Calculated properties

Experimentally, unstrained WB (I41/amd) has a band gap of 0 eV (a metal, no gap). DFT-PBEsol predicts that α-WB ((001) in-plane biaxial strain of -3%, no out-of-plane cell relaxation) has a computed band gap of 0.00 eV.
DFT (LDA) gives SiC (space group P63/mmc) a density of states within about 0.2 eV of the Fermi level of 0.125 states/eV per atom.
PBE+D3(BJ) gives Br6 Pb1 Sn1 (space group R3) a volume of 34.1 Å³/atom.
PBE+U predicts that Cd1 Cr3 Ni1 O8 (space group R-3m) has a lattice constant a of 5.895 Å and a lattice constant c of 16.58 Å.
PBE0 gives Ga1 In2 P3 (space group Cm) (P1 configuration) (remark: doubtful: it includes the strain energy of another functional's geometry) an energy relative to the Imm2 order of 7.934 meV/atom.
PBE0@PBE predicts that Al1 As1 Ga3 P3 (space group Amm2) (+1.2% strain applied along the [100] axis) has a computed smallest direct gap of 2.656 eV.
PBE+D3(BJ) gives Mo2 S1 Se1 Te2 (space group P3m1) a lattice constant a of 3.351 Å, a lattice constant c of 12.97 Å, a density of 7.346 g/cm³ and a mean distance to the nearest neighbour of 2.556 Å.
DFT-PBEsol predicts that In4 N1 P1 Sb2 (space group R3m) has a volume of 26.9 Å³/atom.
DFT-PBEsol gives Al2 Mo1 O6 (space group P-31m) a mean electron effective mass of 1.64 m_e.
DFT-PBE predicts that Ca3 Ga4 Ni4 (space group I-43m) has a largest spin moment on one atom of 0.000 μB.
PET-MAD-S 1.6 (machine-learned potential) gives Br1 Cl1 F2 Pb2 (space group P4mm) a shear modulus (Hill average) of 18.64 GPa, a Young's modulus (Hill average) of 49.11 GPa, an elastic constant C11 of 79.94 GPa, an elastic constant C12 of 38.60 GPa, an elastic constant C13 of 34.93 GPa and an elastic constant C33 of 46.06 GPa.
DFT-PBE predicts that AuCu3-type ScIn3 (space group Pm-3m) (remark: doubtful) has a density of states within about 0.2 eV of the Fermi level of 0.515 states/eV per atom and a mean Fermi velocity of 5.756 10⁵ m/s.
DFT-PBEsol predicts that O3 Pb1 Ti1 (space group P4mm) ((001) in-plane biaxial strain of +3.6%, no out-of-plane cell relaxation) has an energy relative to the unstrained cell of 30.34 meV/atom and a mean in-plane stress, positive in tension of 10.09 GPa.
PBE+D3(BJ) gives S1 Se1 Zn2 (space group P3m1) a computed smallest direct gap of 1.539 eV.
DFT-r2SCAN predicts that As1 Na4 P1 Zn1 (space group R3m) has a formation energy of -0.53 eV/atom.
DFT-PBE predicts that Li5 O5 Ta1 (space group C2/m) (+1.5% strain applied along the [100] axis) has a volume of 10.0 Å³/atom.
In experiments on TlPbI3 (Cmcm) at ambient pressure, the band gap is 2.3 eV. GW (G0W0 from PBE) gives TlPbI3 (space group Pm-3m) (at 6 GPa) a computed smallest direct gap of 1.076 eV.
PET-OMat-S (machine-learned potential) predicts that δ′-NbN (space group P63/mmc) (+0.5% biaxial strain in the (0001) plane) has a lowest optical phonon at the zone centre (negative if imaginary) of 179.3 cm⁻¹.
PW91 predicts that Cd4 S1 Se1 Te2 (space group Pm) (under an applied pressure of 1.5 GPa) has a computed smallest direct gap of 0.356 eV.
PBE+D3(BJ) gives Mo2Re2S5Se3 (space group Pm) (+3% shear strain between [010] and [001]) a shear stress of 0.693 GPa.
As measured, NaTaO3 (perovskite, slightly distorted cubic, Pnma) has a = 3.88 Å (298 K, pseudocubic cell, on the paper's own axes). As measured, unstrained NaTaO3 (Pnma) has a density of 7.127 g/cm³ (single crystal). DFT-PBE gives orthorhombic perovskite NaTaO3 (space group Pnma) (+2% strain applied along the [001] axis) a lattice constant a of 5.548 Å, a lattice constant b of 7.861 Å, a lattice constant c of 5.638 Å, a density of 6.805 g/cm³, a mean distance to the nearest neighbour of 2.097 Å and a shortest distance from Ta to its first shell of neighbours of 1.994 Å.
DFT-PBE gives MnP-type NiSi (space group Pnma) ((001) in-plane biaxial strain of +2.4%, no out-of-plane cell relaxation) a density of states within about 0.2 eV of the Fermi level of 0.286 states/eV per atom, an energy relative to the unstrained cell of 16.03 meV/atom and a mean in-plane stress, positive in tension of 8.423 GPa.
Experimentally, Si0.5Ge0.5 (diamond-type random alloy, Fd-3m) has a highest zone-centre phonon of 490 cm⁻¹ (film, 300 K, Raman scattering). GFN1-xTB (tight binding) predicts that SiGe (space group P-3m1) (-4.5% uniaxial strain along [0001]) (remark: without LO-TO splitting) has a highest zone-center phonon frequency of 432 cm-1.
HSE06@PBE gives Ge1 N4 Si2 (space group P2_1/m) a computed band gap of 5.32 eV.